- C4H21NO6 [P21/m]: r2SCAN+rVV10 Pugh's ductility index (B/G) 2.21, compressional wave velocity 4.52 km s⁻¹, shear wave velocity 2.40 km s⁻¹, average speed of sound 2.68 km s⁻¹, Debye temperature 408 K, minimum lattice thermal conductivity 1.3 W m⁻¹ K⁻¹
- 10H-SiC [P3m1]: r²SCAN Pugh's ductility index (B/G) 1.12, compressional wave velocity 12.4 km s⁻¹, shear wave velocity 7.93 km s⁻¹, average speed of sound 8.71 km s⁻¹, Debye temperature 1191 K, minimum lattice thermal conductivity 3.3 W m⁻¹ K⁻¹ [measured: SiC (3-layer polytype, F-43m): Debye temperature = 1110 K (calorimetric, T→0 limit from published cryogenic heat capacities); SiC (P63mc): transverse speed of sound = 7.64 km/s (ceramic, pressureless sintered Enhanced Hexoloy, residual porosity, density 3.156 g/cm3, ultrasonic); SiC (phase not stated): longitudinal speed of sound = 12000 m/s (ceramic, sintered, typical value)]
- CaRh2GaGe [P4/nmm]: r²SCAN (remark: metallic, and in good metals electrons carry most of the heat) Pugh's ductility index (B/G) 3.13, compressional wave velocity 4.96 km s⁻¹, shear wave velocity 2.35 km s⁻¹, average speed of sound 2.64 km s⁻¹, Debye temperature 301 K, minimum lattice thermal conductivity 0.79 W m⁻¹ K⁻¹
- CaSb2F12 [C2]: r2SCAN+rVV10 Pugh's ductility index (B/G) 1.85, compressional wave velocity 2.86 km s⁻¹, shear wave velocity 1.60 km s⁻¹, average speed of sound 1.78 km s⁻¹, Debye temperature 220 K, minimum lattice thermal conductivity 0.58 W m⁻¹ K⁻¹
- HfSnF6 [P2/c]: r2SCAN+rVV10 Pugh's ductility index (B/G) 1.87, compressional wave velocity 3.70 km s⁻¹, shear wave velocity 2.07 km s⁻¹, average speed of sound 2.30 km s⁻¹, Debye temperature 289 K, minimum lattice thermal conductivity 0.78 W m⁻¹ K⁻¹
- Ag2Au8Al [C2/m]: r²SCAN (remark: metallic, and in good metals electrons carry most of the heat) Pugh's ductility index (B/G) 6.06, compressional wave velocity 3.28 km s⁻¹, shear wave velocity 1.21 km s⁻¹, average speed of sound 1.37 km s⁻¹, Debye temperature 158 K, minimum lattice thermal conductivity 0.48 W m⁻¹ K⁻¹
- MgFeGe4 [I4/mcm]: r²SCAN (remark: metallic, and in good metals electrons carry most of the heat) Pugh's ductility index (B/G) 1.02, compressional wave velocity 4.79 km s⁻¹, shear wave velocity 3.13 km s⁻¹, average speed of sound 3.43 km s⁻¹, Debye temperature 401 K, minimum lattice thermal conductivity 0.95 W m⁻¹ K⁻¹
- AlSe [R3m]: r2SCAN+rVV10 Pugh's ductility index (B/G) 1.62, compressional wave velocity 3.99 km s⁻¹, shear wave velocity 2.32 km s⁻¹, average speed of sound 2.57 km s⁻¹, Debye temperature 262 K, minimum lattice thermal conductivity 0.56 W m⁻¹ K⁻¹
- Y2Co4GaGe3 [P-4m2]: r²SCAN (remark: metallic, and in good metals electrons carry most of the heat) Pugh's ductility index (B/G) 2.31, compressional wave velocity 4.97 km s⁻¹, shear wave velocity 2.60 km s⁻¹, average speed of sound 2.91 km s⁻¹, Debye temperature 345 K, minimum lattice thermal conductivity 0.90 W m⁻¹ K⁻¹
- V3As2O9 [P4bm]: r2SCAN+U+rVV10 Pugh's ductility index (B/G) 1.56, compressional wave velocity 4.96 km s⁻¹, shear wave velocity 2.92 km s⁻¹, average speed of sound 3.24 km s⁻¹, Debye temperature 418 K, minimum lattice thermal conductivity 1.1 W m⁻¹ K⁻¹
- CuPS4 [C2/c]: r2SCAN+rVV10 Pugh's ductility index (B/G) 2.36, compressional wave velocity 3.27 km s⁻¹, shear wave velocity 1.70 km s⁻¹, average speed of sound 1.90 km s⁻¹, Debye temperature 196 K, minimum lattice thermal conductivity 0.45 W m⁻¹ K⁻¹
- pyrite-type MgO2: r²SCAN Pugh's ductility index (B/G) 1.52, compressional wave velocity 8.99 km s⁻¹, shear wave velocity 5.32 km s⁻¹, average speed of sound 5.89 km s⁻¹, Debye temperature 831 K, minimum lattice thermal conductivity 2.4 W m⁻¹ K⁻¹
- CaYV2O6 [P21]: r2SCAN+U Pugh's ductility index (B/G) 1.92, compressional wave velocity 8.03 km s⁻¹, shear wave velocity 4.45 km s⁻¹, average speed of sound 4.96 km s⁻¹, Debye temperature 663 K, minimum lattice thermal conductivity 1.9 W m⁻¹ K⁻¹
- Hf2FePt [P4/mmm]: r²SCAN (remark: metallic, and in good metals electrons carry most of the heat) Pugh's ductility index (B/G) 3.03, compressional wave velocity 4.06 km s⁻¹, shear wave velocity 1.95 km s⁻¹, average speed of sound 2.19 km s⁻¹, Debye temperature 253 K, minimum lattice thermal conductivity 0.67 W m⁻¹ K⁻¹
- Mg3Rh3Ga [Cmmm]: r²SCAN (remark: metallic, and in good metals electrons carry most of the heat) Pugh's ductility index (B/G) 1.87, compressional wave velocity 5.25 km s⁻¹, shear wave velocity 2.93 km s⁻¹, average speed of sound 3.26 km s⁻¹, Debye temperature 384 K, minimum lattice thermal conductivity 0.96 W m⁻¹ K⁻¹
- Zn2CoF6 [C2/c]: r2SCAN+U Pugh's ductility index (B/G) 2.74, compressional wave velocity 4.62 km s⁻¹, shear wave velocity 2.29 km s⁻¹, average speed of sound 2.57 km s⁻¹, Debye temperature 339 K, minimum lattice thermal conductivity 1.0 W m⁻¹ K⁻¹
- CaCr2Se4 [P2/m]: r²SCAN Pugh's ductility index (B/G) 1.56, compressional wave velocity 4.64 km s⁻¹, shear wave velocity 2.73 km s⁻¹, average speed of sound 3.02 km s⁻¹, Debye temperature 317 K, minimum lattice thermal conductivity 0.70 W m⁻¹ K⁻¹
- MgNi2Sn2 [Pmmn]: r²SCAN (remark: metallic, and in good metals electrons carry most of the heat) Pugh's ductility index (B/G) 1.89, compressional wave velocity 4.88 km s⁻¹, shear wave velocity 2.71 km s⁻¹, average speed of sound 3.02 km s⁻¹, Debye temperature 349 K, minimum lattice thermal conductivity 0.86 W m⁻¹ K⁻¹
- Ti8Ir7Al15 [Imm2]: r²SCAN (remark: metallic, and in good metals electrons carry most of the heat) Pugh's ductility index (B/G) 1.75, compressional wave velocity 6.27 km s⁻¹, shear wave velocity 3.57 km s⁻¹, average speed of sound 3.97 km s⁻¹, Debye temperature 478 K, minimum lattice thermal conductivity 1.2 W m⁻¹ K⁻¹
- TaNbGaC [P63mc]: r²SCAN (remark: metallic, and in good metals electrons carry most of the heat) Pugh's ductility index (B/G) 1.69, compressional wave velocity 5.88 km s⁻¹, shear wave velocity 3.38 km s⁻¹, average speed of sound 3.76 km s⁻¹, Debye temperature 461 K, minimum lattice thermal conductivity 1.2 W m⁻¹ K⁻¹
- Pd2HfSn [Pmmn]: r²SCAN (remark: metallic, and in good metals electrons carry most of the heat) Pugh's ductility index (B/G) 4.85, compressional wave velocity 4.13 km s⁻¹, shear wave velocity 1.66 km s⁻¹, average speed of sound 1.88 km s⁻¹, Debye temperature 215 K, minimum lattice thermal conductivity 0.61 W m⁻¹ K⁻¹ [measured: Pd2HfSn (I4/mmm): Debye temperature = 171 K (polycrystal, calorimetric, T³ term of the low-temperature specific heat)]
- V2Mn3Al [P4/mmm]: r²SCAN (remark: metallic, and in good metals electrons carry most of the heat) Pugh's ductility index (B/G) 1.09, compressional wave velocity 5.70 km s⁻¹, shear wave velocity 3.66 km s⁻¹, average speed of sound 4.02 km s⁻¹, Debye temperature 499 K, minimum lattice thermal conductivity 1.3 W m⁻¹ K⁻¹
- Sr3CuNb2O9 [C2/m]: r²SCAN Pugh's ductility index (B/G) 2.11, compressional wave velocity 6.48 km s⁻¹, shear wave velocity 3.49 km s⁻¹, average speed of sound 3.90 km s⁻¹, Debye temperature 494 K, minimum lattice thermal conductivity 1.4 W m⁻¹ K⁻¹
- Zr5Ga3 [P63/mcm]: r²SCAN (remark: metallic, and in good metals electrons carry most of the heat) Pugh's ductility index (B/G) 1.57, compressional wave velocity 5.57 km s⁻¹, shear wave velocity 3.27 km s⁻¹, average speed of sound 3.63 km s⁻¹, Debye temperature 395 K, minimum lattice thermal conductivity 0.90 W m⁻¹ K⁻¹